hybrid DFT (HSE06) gives Sr2PtNiO6 (R-3) (-1% biaxial strain in the (11-20) plane) a calculated VBM–CBM gap of 0.6 eV.

HISS predicts that orthorhombic Nb8Pt (Fmmm, no. 69) has a calculated VBM–CBM gap of 0.0 eV.

r2SCAN+rVV10 gives trigonal CdMg3Zn4Se8 (P3m1, no. 156) a calculated VBM–CBM gap of 1.8 eV.

DFT (r2SCAN) predicts that monoclinic PtMo2Si2 (C2/m, no. 12) has a calculated VBM–CBM gap of 0.0 eV.

hybrid DFT (HSE06) gives orthorhombic AgTeS2 (Pmn21, no. 31) (P = 3 GPa) a calculated VBM–CBM gap of 0.0 eV.

hybrid DFT (HSE06) gives Cr3Si-type trimolybdenum silicide (-3% [001] uniaxial strain) a calculated VBM–CBM gap of 0.0 eV. As measured, unstrained Mo3Si (Pm-3n) has a band gap of 0 eV (a metal, no gap).

evGW@r2SCAN gives orthorhombic InGa2Al4P7 (Imm2, no. 44) a calculated VBM–CBM gap of 2.1 eV.

DFT-PBEsol predicts that Si4GeSn3 (P3m1) (+1.6% biaxial strain in the (0001) plane) has a calculated VBM–CBM gap of 0.0 eV.